Crystal, Space group, System, observed, Method, Remark, Result
SnPtSe4, P2/c, "-2.4% uniaxial strain along [010], other dimensions held", -, rev-vdW-DF2, -, calculated bandgap energy 0.00 eV
cadmium(II) iodide, -, "2D sheet, ε_biax = -1% in plane", -, HSE06@PBE, -, EA 3.55 eV
Li1 Na1 O6 Ta2, "R3, no. 146", -, -, SevenNet-l3i5 (machine-learned potential), without LO-TO splitting, top zone-centre optical mode 904 1/cm
Hf1 O6 Ti1 Zr1, "P3m1, no. 156", -, -, PBE, -, electron effective mass m* 2.02 m₀
FePt3Co2, Pmmm, -, -, PBE, -, enthalpy of formation -0.14 eV per atom
Cl2 Nb1 S2, "C2/m, no. 12", under uniaxial strain of -2.4% in the [001] direction, -, PBE+D3(BJ), -, calculated E_g (direct) 1.351 eV
Co2 Gd1 Ge2, "I4/mmm, no. 139", -, -, r²SCAN, -, calculated bandgap energy 0.00 eV
Ti2AlN MAX phase, -, "-3% (0001) biaxial strain, out-of-plane dimension fixed", -, BLYP, -, DOS near E_F (about ±0.2 eV) 0.446 states/eV per atom
anatase HfO2, I41/amd, -, -, PBE, -, electron effective mass m* 0.60 m₀
Cr2OSI2, Pmm2, -, -, LDA+U, -, magnetization M 1.00 Bohr magnetons per atom
Ga3 In1 Sb4, "P3m1, no. 156", -, -, PET-OMat-S (machine-learned potential), -, cell volume per atom 31.7 Å3/atom
C1 Na6 Se1, "P-6m2, no. 187", -, -, PBE, -, DOS near E_F (about ±0.2 eV) 0.215 states/eV per atom
smithsonite (zinc carbonate), "R-3c, no. 167", under biaxial strain of -1.5% in the (10-10) plane, unstrained ZnCO3 (R-3c): volume 9.39 Å³/atom (diffraction), PBE, -, cell volume per atom 9.6 Å3/atom
Bi1 Br1 Pb1 Zn1, "P-6m2, no. 187", -, -, LDA, -, DOS near E_F (about ±0.2 eV) 0.289 states/eV per atom
B3 N4 Sb1, "Pmm2, no. 25", -, -, rev-vdW-DF2, -, cell volume per atom 13.3 Å3/atom
Co2 Ru1 Si1, "Fm-3m, no. 225", -, -, PBE+D2, -, DOS near E_F (about ±0.2 eV) 1.210 states/eV per atom; mean magnitude of the group velocity on the Fermi surface 2.420 10⁵ m/s; spin polarisation in the vicinity of the Fermi level -54.18 %; max. atomic spin moment m_s 1.398 Bohr magnetons
Al1 Ga1 In2 O6, "P-6m2, no. 187", under uniaxial strain of +1.6% in the [0001] direction, -, PBE, -, static dielectric constant ε_0 12.3
In1 N2 Sc1, "I-42d, no. 122", -, -, LDA, -, harmonic average of the effective mass of holes over crystal directions 1.620 m₀
Mo1 O6 W1, "P4mm, no. 99", at 3 GPa, -, PBE, -, lowest optical phonon frequency at Γ (imaginary shown as negative) -680.6 1/cm
orthorhombic lanthanum tantalate, -, "+3.6% (001) biaxial strain, out-of-plane dimension fixed", -, PBEsol, -, "strain energy per atom 30.61 meV atom⁻¹; average in-plane normal stress (+ tensile, − compressive) 9.533 GPa"
lead indium niobate, "Amm2, no. 38", -, -, LDA, -, cell volume per atom 13.9 Å3/atom
InAl2BP4, P3m1, "+1.5% uniaxial strain along [0001], other dimensions held", -, PBEsol, -, lowest optical phonon frequency at Γ (imaginary shown as negative) 52.37 1/cm
zirconium germanate, "P2_1, no. 4", -, ZrGeO4 (I41/a): volume 10.41 Å³/atom (diffraction), SevenNet-0 (machine-learned potential), doubtful: it relaxed to a cell whose proportions differ from the given one's by over 8%, cell volume per atom 11.2 Å3/atom
Al1 Mn1 O6 Sr2, "P4/mmm, no. 123", -, -, PBE, -, DOS near E_F (about ±0.2 eV) 0.555 states/eV per atom; spin polarisation in the vicinity of the Fermi level 62.51 %; max. atomic spin moment m_s 2.038 Bohr magnetons
Cd2 Mg1 S1 Te2, "Imm2, no. 44", under biaxial strain of +2% in the (100) plane, -, HSE06@PBE, -, calculated bandgap energy 1.33 eV
In4Se3S, P3m1, P3m1 order with 0% unlike pairs, -, optB88-vdW, -, relative energy taking the P3m1 atomic ordering with 17% unlike-species pairs as zero -0.427 meV atom⁻¹
antiperovskite Fe3GaN, -, -, -, r²SCAN, without LO-TO splitting, top zone-centre optical mode 638 1/cm
Hg1 K1, "P-1, no. 2", under biaxial strain of -1.5% in the (001) plane, "Hg1 K1 (P-1): a = 6.59, b = 6.76, c = 7.06 Å (X-ray diffraction, on the paper's own axes); unstrained Hg1 K1 (Hg1 K1 type, triclinic, P-1): density 5.47 g/cm³", PBEsol, -, cell parameter a 6.457 Å; unit-cell parameter b 6.589 Å; unit-cell edge length c 7.051 Å; density ρ 5.648 g cm⁻³; mean nearest-neighbour distance 3.221 Å; shortest K–neighbor distance in the first coordination shell 3.456 Å
Mn1 Ni1 Pd1 Pt1, "Pmmm, no. 47", -, -, SevenNet-0 (machine-learned potential), -, cell volume per atom 13.7 Å3/atom
cubic cadmium(II) fluoride, -, under uniaxial strain of -1.5% in the [110] direction, "unstrained CdF2 (Fm-3m): refractive index 1.56 (at 589 nm, 298 K); unstrained CdF2 (fluorite, Fm-3m): electronic permittivity 2.4 (80 K)", PBEsol, -, lowest optical phonon frequency at Γ (imaginary shown as negative) 212.8 1/cm; mean clamped-ion dielectric constant 2.866; zero-frequency electronic refractive index (directional average) 1.693
PbTiO2S, P4/mmm, -, -, LDA, -, enthalpy of formation -2.01 eV per atom
zinc-blende hafnium monocarbide, -, under uniaxial strain of +1.5% in the [001] direction, -, PBE, -, "strain energy per atom 0.470 meV atom⁻¹; uniaxial stress (+ tensile, − compressive) 0.726 GPa"